First-principles data

tetragonal Mo3Ta3N4 [P4mm, tetragonal]
functional: r2SCAN
cell volume per atom: 11.6 Å^3/atom

Cu2MgSiSe2S2 [C2]
functional: r2SCAN
cell volume per atom: 20.2 Å^3/atom

GaP1−xAsx (x = 0.891) [F-43m, cubic], random alloy
functional: r2SCAN
cell volume per atom: 22.5 Å^3/atom

PbZrxHf1−xO3 (x = 0.75) [Pbam, orthorhombic], random alloy
functional: r2SCAN
cell volume per atom: 14.3 Å^3/atom

TaxHf1−xB2 (x = 0.5) [P6/mmm, hexagonal], random alloy
functional: r2SCAN
cell volume per atom: 9.5 Å^3/atom

Ni3Pt0.25Al0.75 [Pm-3m], random alloy
functional: r2SCAN
cell volume per atom: 11.2 Å^3/atom

monoclinic MnLiI3 [C2/m, monoclinic]
functional: r²SCAN+U+rVV10
cell volume per atom: 35.6 Å^3/atom

scheelite-type ZnCaF4
functional: r2SCAN
cell volume per atom: 12.7 Å^3/atom
expt.: volume = 13.00 Å³/atom (diffraction)

rhombohedral RhSr2Si [R3m, rhombohedral]
functional: r²SCAN+rVV10
cell volume per atom: 31.2 Å^3/atom

AlRuO4 [P21/c]
functional: r2SCAN
cell volume per atom: 9.8 Å^3/atom

Sn0.762W0.238S2 [P-3m1], random alloy
functional: r²SCAN+rVV10
cell volume per atom: 22.4 Å^3/atom

SnxBa1−xTe (x = 0.743) [Fm-3m, cubic], random alloy
functional: r²SCAN+rVV10
cell volume per atom: 35.1 Å^3/atom